Within r²SCAN, a F_O center in Ba₂NaO₆I (I4/mmm) (1 in 18) is found to have a unit cell dimension a of 5.932 Å, a lattice constant c of 8.413 Å, an avg. dopant–NN distance of 2.105 Å and a volumetric strain based on volume per atom of 2.239 %.

Ga₂In₅P₄As₃ (Cm) was studied in r²SCAN, where its unit cell dimension a equals 7.179 Å, its unit cell dimension b equals 4.145 Å and its lattice constant c equals 23.93 Å.

Within r2SCAN+D3(BJ), a Br_S center (3-fold site) in stibnite diantimony trisulfide (Pnma) (1 in 24) is found to have a unit cell dimension a of 11.44 Å, a unit cell dimension b of 3.900 Å, a lattice constant c of 11.19 Å, an average nearest-neighbor distance at the 3-coordinate dopant site of 2.991 Å and a volumetric strain based on volume per atom of 1.488 %.

Within r²SCAN, GaBiO₃ (Pnma) is found to have a unit cell dimension a of 5.574 Å, a unit cell dimension b of 7.742 Å and a lattice constant c of 5.408 Å.

A Ru_Ga center in β-gallium monoselenide (P6₃/mmc) (1 in 16) was studied in r2SCAN+D3(BJ), where its unit cell dimension a equals 3.762 Å, its lattice constant c equals 15.96 Å, its average nearest-neighbor distance at the 4-coordinate dopant site equals 2.392 Å and its volumetric strain based on volume per atom equals -0.605 %.

A Ca_Ag center (site 2 of 2) in silver orthothiophosphate (Pmn2₁) (1 in 12) was studied in r²SCAN, where its unit cell dimension a equals 7.740 Å, its unit cell dimension b equals 6.995 Å, its lattice constant c equals 6.445 Å, its average nearest-neighbor distance at the 4-coordinate dopant site equals 2.753 Å and its volumetric strain based on volume per atom equals 1.483 %.

A Cu_Fe center in NiFeMn₂ (P4/mmm) (1 in 8) was studied in r²SCAN (remark: doubtful), where its unit cell dimension a equals 2.874 Å, its lattice constant c equals 5.886 Å, its average nearest-neighbor distance at the 8-coordinate dopant site equals 2.518 Å and its volumetric strain based on volume per atom equals 0.996 %.

Within HSE, an Al_Ge center in ZrSrGe₂O₇ (C2) (1 in 6) is found to have a unit cell dimension a of 7.173 Å, a unit cell dimension b of 8.980 Å, a lattice constant c of 4.871 Å, an average nearest-neighbor distance at the 4-coordinate dopant site of 1.763 Å and a volumetric strain based on volume per atom of 0.592 %.

Within r²SCAN, NiRh₄Si₂ (R-3m) is found to have a unit cell dimension a of 4.034 Å, a lattice constant c of 19.74 Å, a mass density of 9.426 g/cm³, an average nearest-neighbor distance ⟨dNN⟩ of 2.437 Å and a shortest interatomic distance of 2.409 Å.

CuMgSi (P31m) was studied in r²SCAN, where its unit cell dimension a equals 6.284 Å and its lattice constant c equals 3.972 Å.

Within r²SCAN, Ba2CoReO6 (Fm-3m) (remark: not the ground state) is found to have a unit cell dimension a of 8.072 Å. Experiment gives it a = 8.078 Å.

Within r²SCAN, SrCuGe (I41md) is found to have a unit cell dimension a of 4.340 Å, a lattice constant c of 14.59 Å, a mass density of 5.409 g/cm³, an average nearest-neighbor distance ⟨dNN⟩ of 2.715 Å and a shortest interatomic distance of 2.454 Å.

Within r²SCAN, a P_Se center in Cd₅MgSeTe₅ (Pm) (1 in 4) is found to have a unit cell dimension a of 7.898 Å, a unit cell dimension b of 4.562 Å, a lattice constant c of 11.20 Å, an average nearest-neighbor distance at the 4-coordinate dopant site of 2.509 Å and a volumetric strain based on volume per atom of -0.578 %.

Within r²SCAN, an In_Ge center in TaTi₂Ge (P4/mmm) (1 in 8) is found to have a unit cell dimension a of 3.347 Å, a lattice constant c of 5.919 Å, an average nearest-neighbor distance at the 10-coordinate dopant site of 2.866 Å and a volumetric strain based on volume per atom of 1.451 %.

Within rev-vdW-DF2, NiSeS₅F₂ (P1) (remark: doubtful) is found to have a unit cell dimension a of 4.058 Å.

Within r²SCAN, Hf substituting for Ca in CaY2Al9 (R-3m) (1 in 4) is found to have a unit cell dimension a of 5.587 Å, a lattice constant c of 26.21 Å, an average nearest-neighbor distance at the 20-coordinate dopant site of 3.453 Å and a volumetric strain based on volume per atom of -0.758 %.